[Boltzmann equation in the hybrid HSE06] K3Tb(PO4)2 (space group P21/m): κC/(κP + κC) at 300 K (phonon BTE, HSE06) = 30.96 %, ratio of largest to smallest principal lattice thermal conductivity at 300 K from the phonon Boltzmann equation at the HSE06 level = 1.60, lattice thermal conductivity along the least conductive direction at 300 K (BTE, HSE06) = 0.82 W/m-K, mean relative phonon linewidth at 300 K (BTE, HSE06) = 4.41 %, orientation-averaged phonon thermal conductivity at 300 K calculated with the HSE06 hybrid functional = 1.09 W/m-K
[Boltzmann equation in the hybrid HSE06] Y4CuTe3 (space group Cmmm, no. 65): κC/(κP + κC) at 300 K (phonon BTE, HSE06) = 4.75 %, mean relative phonon linewidth at 300 K (BTE, HSE06) = 1.18 %
[Boltzmann equation in the hybrid HSE06] dolomite-type SrSn(BO3)2 (space group R-3, no. 148): κC/(κP + κC) at 300 K (phonon BTE, HSE06) = 2.81 %, ratio of largest to smallest principal lattice thermal conductivity at 300 K from the phonon Boltzmann equation at the HSE06 level = 1.66, lattice thermal conductivity along the least conductive direction at 300 K (BTE, HSE06) = 5.39 W/m-K, mean fractional phonon linewidth ⟨Γ/ω⟩ at T = 300 K from HSE06 = 1.4 %, average κL at 300 K (HSE06, BTE) = 7.75 W/m-K
[Boltzmann equation in the hybrid HSE06] ZnIn2SnO6 (space group R3): κC/(κP + κC) at 300 K (phonon BTE, HSE06) = 5.16 %, ratio of largest to smallest principal lattice thermal conductivity at 300 K from the phonon Boltzmann equation at the HSE06 level = 1.09, lattice thermal conductivity along the least conductive direction at 300 K (BTE, HSE06) = 5.94 W/m-K, mean relative phonon linewidth at 300 K (BTE, HSE06) = 2.22 %, orientation-averaged phonon thermal conductivity at 300 K calculated with the HSE06 hybrid functional = 6.31 W/m-K
[Boltzmann equation in the hybrid HSE06] Mg2InAsN4 (space group Pmn21): κC/(κP + κC) at 300 K (phonon BTE, HSE06) = 0.40 %, ratio of largest to smallest principal lattice thermal conductivity at 300 K from the phonon Boltzmann equation at the HSE06 level = 1.34, smallest eigenvalue of the HSE06 κl tensor at 300 K = 32.3 W/m-K, mean relative phonon linewidth at 300 K (BTE, HSE06) = 0.54 %, average κL at 300 K (HSE06, BTE) = 39.33 W/m-K
[Boltzmann equation in the hybrid HSE06] Al5C3N (space group P63/mmc, no. 194): κC/(κP + κC) at 300 K (phonon BTE, HSE06) = 3.66 %, ratio of largest to smallest principal lattice thermal conductivity at 300 K from the phonon Boltzmann equation at the HSE06 level = 1.10, lattice thermal conductivity along the least conductive direction at 300 K (BTE, HSE06) = 16.28 W/m-K, mean relative phonon linewidth at 300 K (BTE, HSE06) = 2.26 %, orientation-averaged phonon thermal conductivity at 300 K calculated with the HSE06 hybrid functional = 17.4 W/m-K
[Boltzmann equation in the hybrid HSE06] PbMn2O6 (space group P-31m, no. 162): κC/(κP + κC) at 300 K (phonon BTE, HSE06) = 1.00 %, mean fractional phonon linewidth ⟨Γ/ω⟩ at T = 300 K from HSE06 = 0.8 %
[Boltzmann equation in the hybrid HSE06] calcite-type scandium borate: κC/(κP + κC) at 300 K (phonon BTE, HSE06) = 2.00 %, ratio of largest to smallest principal lattice thermal conductivity at 300 K from the phonon Boltzmann equation at the HSE06 level = 1.06, lattice thermal conductivity along the least conductive direction at 300 K (BTE, HSE06) = 17.74 W/m-K, mean relative phonon linewidth at 300 K (BTE, HSE06) = 1.10 %, orientation-averaged phonon thermal conductivity at 300 K calculated with the HSE06 hybrid functional = 18.45 W/m-K [measured: thermal conductivity 23 W/(m K) (along c, 300 K, absolute steady-state longitudinal heat flow)]